DFT results

[vdW-DF-cx] trigonal Ru9Ir7 (No. 156), substitutional Pd on the Ru site (site 7 of 9), 11.1% Pd: mean density of states in a window of roughly ±0.4 eV centred on EF = 0.982 states/eV per atom
[r²SCAN+D3(BJ)-ATM] Ti12Al4C7P (Pm), close pair: mean density of states in a window of roughly ±0.4 eV centred on EF = 0.338 states/eV per atom, pair interaction energy (negative = attractive) = -0.316 eV
[DFT-LDA] NpSi2 (C2/c), neutral Si interstitial, 24-atom cell: mean density of states in a window of roughly ±0.4 eV centred on EF = 1.827 states/eV per atom, spin polarisation of the electronic states near the Fermi level = 3.34 %, total spin moment per cell = 0.712 Bohr magnetons, max. atomic spin moment ms = 3.286 Bohr magnetons
[rVV10] Ti2Pt2SSe7 (P3m1), neutral S-on-Se antisite (site 4 of 7), 36-atom cell: mean density of states in a window of roughly ±0.4 eV centred on EF = 0.401 states/eV per atom
[BLYP] Zr3NbGa2C2 (P3m1), neutral Ga vacancy (next to 6 Ga, 3 Nb and 3 Zr), 32-atom cell: mean density of states in a window of roughly ±0.4 eV centred on EF = 0.488 states/eV per atom
[DFT-LDA] cubic Ni (No. 225): mean density of states in a window of roughly ±0.4 eV centred on EF = 1.585 states/eV per atom, spin polarisation of the electronic states near the Fermi level = -60.65 %, max. atomic spin moment ms = 0.626 Bohr magnetons [observed: ordered moment = 0.6 μB (for Ni, reduced to saturation at 0 K)]
[mBEEF] TiTaSe4 (P-1): mean density of states in a window of roughly ±0.4 eV centred on EF = 0.454 states/eV per atom
[HSE06 hybrid DFT] Y2ZnIn (Fm-3m), neutral Y vacancy, 32-atom cell: mean density of states in a window of roughly ±0.4 eV centred on EF = 0.546 states/eV per atom
[optB88-vdW] cubic Co4InSe8 (No. 216), substitutional Ge on the In site, 1 in 4: mean density of states in a window of roughly ±0.4 eV centred on EF = 0.612 states/eV per atom
[DFT (PBEsol)] hexagonal YIr3B2 (No. 191): mean density of states in a window of roughly ±0.4 eV centred on EF = 0.337 states/eV per atom
[DFT (PBEsol)] orthorhombic Sr2Au3AgGa4 (No. 21), substitutional Cu on the Au site (5-fold site), 1 in 9: mean density of states in a window of roughly ±0.4 eV centred on EF = 0.451 states/eV per atom
[r2SCAN meta-GGA] Ba2La4Sb3O2 (I4/mmm): mean density of states in a window of roughly ±0.4 eV centred on EF = 0.429 states/eV per atom
[optB88-vdW] BaSnZnSb2 (Cc): mean density of states in a window of roughly ±0.4 eV centred on EF = 0.150 states/eV per atom
[OFR2] trigonal Nb5WC2N4 (No. 156): mean density of states in a window of roughly ±0.4 eV centred on EF = 0.296 states/eV per atom
[r2SCAN meta-GGA] monoclinic MnPt4Pd3 (No. 12): mean density of states in a window of roughly ±0.4 eV centred on EF = 1.027 states/eV per atom, spin polarisation of the electronic states near the Fermi level = 1.51 %, max. atomic spin moment ms = 4.163 Bohr magnetons
[HSE12s] Mg3Sc2Ru (P4/mmm): mean density of states in a window of roughly ±0.4 eV centred on EF = 0.351 states/eV per atom